Computed values

Calculations on the (10-11) surface of NdBN2 in R-3c with r²SCAN yield a specific surface energy of 1.5 J/m2.
With r²SCAN, we obtain for a (0001) slab of CsLaAu2As2 in P63/mmc, #194 (another cut) (remark: may be polar) a specific surface energy of 0.7 J/m2.
Calculations on MnCrZrO7 in P-3, #147 with r2SCAN+U+rVV10 (remark: the magnetic order is undecided) yield a magnetization M of 0.3 μB per atom.
Calculations on Na4LiCu5O6F2 in P21/m, #11 with r²SCAN yield a mean atomic volume of 12 Å3/atom.
In experiments on Bi2CoO3(SO4) (Pbcm), the volume is 13.82 Å³/atom (diffraction). With r2SCAN+U+rVV10, we obtain for Bi2CoO3(SO4) in Pbcm, #57 a mean atomic volume of 14 Å3/atom.
Calculations on the (0001) surface of Tl3Nb2Se4 in R-3m with r2SCAN+rVV10 yield a specific surface energy of 0.3 J/m2.
With r²SCAN, we obtain for a (112) slab of Cs3W2Si2N8 in P-4m2, #115 a specific surface energy of 0.9 J/m2.
With r²SCAN, we obtain for Pd3PtSb4 in P2/m, #10 a heat of formation of -0.4 eV atom⁻¹.
With HSE06, we obtain for RbGaPo2 in C2/c, #15 a magnetization M of 0.0 μB per atom.
Calculations on Ca4H5(NH)(NH2) in C2/m, #12 (site: Ca1) with r2SCAN+U ΔSCF, scaled to measurement yield an estimated energy of the first Ce³⁺ 4f–5d absorption band of 1.78 eV.
Calculations on Cu3In3Pb2Sn in P3m1 with r²SCAN yield a heat of formation of 0.0 eV atom⁻¹.
With r²SCAN, we obtain for NiIr3Pt3Au3 in R-3m, #166 a magnetization M of 0.0 μB per atom.
As measured, Sn (I41/amd) has a mean surface energy of 0.685 J/m² (solid-vapour, at the melting point). Calculations on white tin (tin) with r2SCAN+rVV10 yield an elongation of the Wulff shape of 1, a Wulff shape flatness of 1.09, an average surface energy of the equilibrium crystal shape of 0.67 J/m2, an E_f of a 5 nm nanoparticle of 0.211 eV atom⁻¹ and an equilibrium crystal shape (ECS) sphericity Ψ of 0.98.
Calculations on NaLiMgSiTe4 in Pc with HSE06 yield a heat of formation of -0.7 eV atom⁻¹.
As measured, TiF4 (Pnma) has a density of 2.8 g/cm³ (298 K). Calculations on TiF4 in P1 with r2SCAN+U+rVV10 yield a theoretical density of 3.02 g/cc and an energy relative to competing phases of 51 meV per atom.
With r2SCAN+rVV10, we obtain for As2TeSe2 in C2/m, #12 a donor level depth EC − ED (hydrogenic model) of 3.0 meV, an aB* of a hydrogen-like donor of 46.6 angstrom and an effective static dielectric constant seen by a point charge of 53.2.
With r2SCAN+rVV10, we obtain for the (100) surface of Ca3Pd12Ag in Im-3m a specific surface energy of 1.6 J/m2.
With rev-vdW-DF2, we obtain for K2Y2S3 in R-3m, #166 a heat of formation of -1.7 eV atom⁻¹.
With r²SCAN, we obtain for BaCaTiO4 in P21/c, #14 a heat of formation of -3.3 eV atom⁻¹.
Calculations on a (107) slab of Ni4Be2Zn2Si in I4mm, #107 with r²SCAN yield a specific surface energy of 1.8 J/m2.
Calculations on a (001) slab of Sr3CuZn2Si3 in Cmcm, #63 with r²SCAN yield a workfunction of 1.6 eV.
Calculations on NaMgZnBeScSe5 in P1, #1 with a hybrid's calculation of manganese's light (HSE06 ΔSCF on r2SCAN+U's structure, scaled to measurement) yield a Mn²⁺ photoluminescence (PL) energy of 1.83 eV.
With r²SCAN, we obtain for the (10-1) surface of Li12PtMo5O24 in P1 (remark: may be polar) a specific surface energy of 0.4 J/m2.
With r²SCAN, we obtain for TiWFe4Al2 in I41/amd, #141 a bulk modulus K of 237 GPa.
Calculations on Al7O10 in C2/m, #12 with HSE06 yield a theoretical Eg of 3.1 eV.
Calculations on Hg17Te2 in P-3m1, #164 with r2SCAN+rVV10, with faces that a learned potential relaxed and DFT didn't yield an E_f (5 nm NP, from slabs relaxed by MLIP, not DFT) of 0.090 eV atom⁻¹.
Calculations on Bi5Ir2O12 in C2/m, #12 with r²SCAN yield a shear modulus μ of 48 GPa and a Young's modulus of elasticity of 128 GPa.
Calculations on Eu3Al2Si3O12 in Ia-3d with PBEsol yield a f-electron excitation energy to the unoccupied bands in the Hubbard-I approximation of 1.7 eV.
Calculations on TiNb3Re2B4 in Cmcm with r²SCAN yield a mean atomic volume of 12 Å3/atom.
Calculations on La3NTe in Pnma with r2SCAN+rVV10 yield a theoretical density of 6.91 g/cc, an energy relative to competing phases of 32 meV per atom, an energy of cohesion of 5.37 eV atom⁻¹ and a DOS at the Fermi level of 0.57 per eV per atom.
Calculations on GaCrSiO5 in Pnnm, #58 with r²SCAN yield a theoretical density of 4.14 g/cc, an energy relative to competing phases of 16 meV per atom and an energy of cohesion of 5.68 eV atom⁻¹.
With HSE06 (on a learned potential's structures, which DFT didn't relax again where its forces were small, with any size correction from that potential's own relaxations, and in HSE06's lattice), we obtain for Bi2W3O12 in C2/c, #15 (ion: Cu, by: interstitial, directions: 1) a HSE06 migration barrier of interstitial Cu along the lowest-energy path of 1.49 eV.